First-principles data

[hybrid DFT (HSE06)] tetragonal aluminium thiophosphate (P4̄2c): computed Eg^dir = 4.11 eV, computed E_gap with SO coupling = 3.73 eV
[DFT (r2SCAN)] Rb2LiYF6 (Fm-3m): computed Eg^dir = 8.10 eV
[hybrid DFT (HSE06)] monoclinic Ca1 O8 P2 V2 (C2/c): computed Eg^dir = 3.35 eV
[r²SCAN+rVV10] triclinic C₈H₁₄O₈ (P1̄): computed Eg^dir = 5.48 eV
[hybrid DFT (HSE06)] CsDyS2 (P63/mmc) (remark: 4f levels left out): computed Eg^dir = 3.74 eV
[hybrid DFT (HSE06)] monoclinic CuH₁₀C₁₀P₂O₂I (C2): computed Eg^dir = 3.45 eV, computed E_gap with SO coupling = 2.95 eV, computed SOC-corrected minimum direct gap = 3.39 eV
[hybrid DFT (HSE06)] monoclinic CuHPO₃·2H₂O (P2₁/c): computed Eg^dir = 4.40 eV
[hybrid DFT (HSE06)] orthorhombic Ba2 Bi1 Fe1 S5 (Pnma): computed Eg^dir = 2.25 eV, computed E_gap with SO coupling = 2.10 eV; vs measured: band gap 1.28 eV (orthorhombic Pnma, powder, UV-vis-NIR absorption)